| Crystal | Symmetry | Case | Theory | Remark | Result | experiment |
|---|---|---|---|---|---|---|
| CaZn3O4 | R3m | -3.6% uniaxial strain along [11-20] | GGA-PBEsol | - | calculated direct band gap 1.028 eV | - |
| tetragonal Cs2Pb2Cl3I3 | P-4m2, No. 115 | - | GGA-PBEsol | - | direction-averaged hole mass m_h (harmonic mean) 0.160 m₀ | - |
| rock-salt GaN | Fm-3m, No. 225 | +1.6% [111] uniaxial strain | PW91 | - | calculated direct band gap 2.161 eV | unstrained GaN (2H, P63mc): band gap 3.39 eV (300 K) |
| rhombohedral GaSc3O6 | R3, No. 146 | biaxially strained by +1% in the (0001) plane | optB88-vdW | - | calculated band-gap energy 4.1 eV | - |
| diamond cubic Si | Fd-3m | - | GGA-PBE | - | V/N 21 A^3/atom | volume 20.02 Å³/atom (diffraction) |
| tetragonal Ti2PtCu | P4/mmm, No. 123 | - | DFT-LDA | - | density of states within about 0.2 eV of the Fermi energy 1.278 states/eV per atom | - |
| BiSbSe3 | R3m | - | MACE-MPA-0+D3(BJ) (machine-learned potential) | - | G_VRH 16.29 GPa; Hill Young's modulus E_H 42.43 GPa; C11 70.59 GPa; C12 27.46 GPa; C13 25.47 GPa; C33 39.03 GPa | - |
| CdAs2SnS6 | - | sheet | GGA-PBE | doubtful: it includes the strain energy of another functional's geometry | formation enthalpy -0.2 eV per atom | - |